HSE06 gives CrSe (I4/mmm) a largest atomic moment of 3.37 μB, a magnetisation of 0.00 T and a lead of parallel spins over the best other order of -416 meV per magnetic atom. In the lab, CrSe (P63/mmc) shows an ordered moment of 2.9 μB (powder, for Cr, in the basal plane, neutron diffraction).

derived from the RPA on the spins' coupling (on r2SCAN+U's orbitals) gives Fe2O(SO4)2·8H2O (P-1) a lead of the best antiparallel order over parallel spins by the RPA of 184 meV per magnetic atom.

r²SCAN predicts that MnRuSi2 (P21) (remark: the magnetic order is undecided) has a largest atomic moment of 2.78 μB, a magnetisation of 0.00 T, a size of the spin polarisation at Fermi level of 0.00 % and a lead of parallel spins over the best other order of -1 meV per magnetic atom.

r2SCAN+rVV10 predicts that Al2TiS4 (Cmcm) has a formation energy of -1.3 eV per atom.

r²SCAN gives a (111) slab of KTlHfTiTe4 (P2/m) an ionization energy of 3.7 eV.

r2SCAN+U predicts that Cs4MnW4Tc3O18F6 (P1) (remark: the magnetic order is undecided) has a largest atomic moment of 4.21 μB, a magnetisation of 0.21 T and a size of the spin polarisation at Fermi level of 99 %.

r²SCAN gives the (331) surface of ScIrTe (F-43m) a surface energy of 1.2 J/m².

r2SCAN+U gives Li4Mn8Fe3AlO16 (P-4m2) a magnetisation with spins free to turn of 0.21 T and a net moment per magnetic atom with spins free to turn of 0.63 μB.

r²SCAN predicts that GeTaO4 (P2_12_12_1) has a computed least direct gap of 3.48 eV.

r²SCAN predicts that Li14MgNi3N6 (P31m) (remark: the magnetic order is undecided) has a magnetic moment of 0.1 μB per atom.

r2SCAN+rVV10 gives Zn3NiTe5 (Pm) (spin polarization neglected) a volume of 27 Å³ per atom.

r2SCANh gives NiFe2O4 (nickel ferrite) (C2/m) a volume of 10 Å³ per atom.

r2SCAN, by a search for non-collinear orders predicts that Mn3Pd (P-4m2) has a net moment with spins free to turn of 0.00 μB per formula unit.

r2SCAN+U gives α-manganese orthogermanate a largest altermagnetic splitting of 0.17 eV, a mean altermagnetic splitting of 0.021 eV and a lead of the best altermagnetic order over the best other of 1.5 meV per magnetic atom.

r²SCAN predicts that AlF (P1) has a formation energy of -2.5 eV per atom.

r²SCAN predicts that BaAs2O6 (P4_132) has a density of 5.37 g/cm³, an energy above competing phases of 52 meV/atom and a cohesive energy of 4.59 eV/atom.